DFT results

[r2SCAN+D3(BJ)] alpha-AuO2F6, +1.5% equibiaxial strain in (001): strain energy per atom = 0.020 meV atom⁻¹, half-trace of the in-plane stress tensor (compression negative) = 0.526 GPa
[PET-OMAD-S (machine-learned potential)] Nb4C3N (Pm-3m): B0 = 272 GPa
[MS2] LiPd2Mn (Fm-3m), cell parameters taken from MnPd2Sb (remark: doubtful): mean carrier speed at the Fermi energy = 8.493 10⁵ m/s
[GGA-PBE] Na2H2SbCl (Pm), P = 2 GPa (remark: doubtful): directional harmonic mean hole mass ⟨1/mh*⟩⁻¹ = 0.760 m₀
[rev-vdW-DF2] NiTaGe2 (I4/mmm): near-Fermi-level density of states (DOS, window half-width ≈ 0.2 eV) = 0.862 states/eV per atom, mean carrier speed at the Fermi energy = 2.762 10⁵ m/s
[GGA-PBE] wurtzite cadmium(II) oxide (P6_3mc): volume per atom = 17.0 Å3/atom; vs measured: CdO (Fm-3m): volume = 12.94 Å³/atom (diffraction)
[PBEsol+D3(BJ)] Na2BiSbO4 (C2), C2 order with 67% unlike pairs (remark: doubtful: it relaxed to a cell whose proportions differ from the given one's by over 8%): configurational energy relative to the ordered C2 structure containing 100% unlike pairs = 6.738 meV atom⁻¹
[PET-OMAD-S (machine-learned potential)] tetragonal K2SnCl6 (P4/mnc), +3.6% biaxial strain in the (001) plane: volume per atom = 28.6 Å3/atom; vs measured: unstrained K2SnCl6 (P4/mnc): volume = 27.61 Å³/atom (diffraction)
[rVV10] ReMoTe4 (P-6m2): ΔEf = 0.05 eV per atom
[r²SCAN] NbWAsP3 (Cm), +1.2% biaxial strain in the (001) plane: near-Fermi-level density of states (DOS, window half-width ≈ 0.2 eV) = 0.411 states/eV per atom
[r²SCAN] L12 ZnPt3 (remark: doubtful): mean carrier speed at the Fermi energy = 4.219 10⁵ m/s
[PW91] Cu5Au3Sb8 (P-3m1) (remark: doubtful: it includes the strain energy of another functional's geometry): ΔEf = 0.00 eV per atom
[PET-OMAD-S (machine-learned potential)] normal spinel dimagnesium titanate (Fd-3m), P = 7.5 GPa: volume per atom = 10.1 Å3/atom
[GGA-PBE] TlI (F-43m): volume per atom = 62.6 Å3/atom; vs measured: TlI (Pm-3m): volume = 36.99 Å³/atom (diffraction)
[HSE06@PBE] Se3Cl2 (P21/c): computed E_gap = 2.36 eV
[rSCAN] SnMoSe4, free-standing 2D crystal: work function Φ = 5.56 eV
[BLYP] tungstic oxide (WO3) (P4/nmm): B0 = 138 GPa; vs measured: WO3 (P21/c): bulk modulus = 27 GPa
[SevenNet-l3i5 (machine-learned potential)] InScYN3 (P3m1): elastic modulus C44 = 78.32 GPa, Hill-averaged Poisson ratio = 0.289, polycrystalline longitudinal elastic wave velocity vl = 6.979 km/s, transverse wave speed cT in a polycrystalline solid = 3.804 km/s, Debye temperature from elastic constants = 535.3 K
[PBE+D3(BJ)] WSSe (P-6m2) (remark: doubtful): static dielectric constant ε0 = 12.7
[GGA-PBE] cubic KCdF3 (Pm-3m): density = 3.887 g/cc, average nearest-neighbor distance = 2.418 Å, cell parameter a = 4.466 Å, average of the 6 shortest interatomic distances from the Cd site = 2.233 Å
[rigid-ion Morse (force field)] n = 2 Ruddlesden–Popper Ti2Sr3O7: volume per atom = 13.1 Å3/atom; vs measured: volume = 12.92 Å³/atom (diffraction)
[WC] lead zirconate titanate 50/50 (Pb2ZrTiO6) (P4/mmm), cell parameters taken from Ba2ZrTiO6: computed smallest valence-to-conduction band gap at the same k-point = 1.663 eV
[GGA-PBE] GaCd2CuS4 (I-42m), -3.6% equibiaxial strain in (100): volume per atom = 21.8 Å3/atom
[GW (G0W0@PBE)] Li2NaKSe2 (P4mm): computed E_gap = 3.65 eV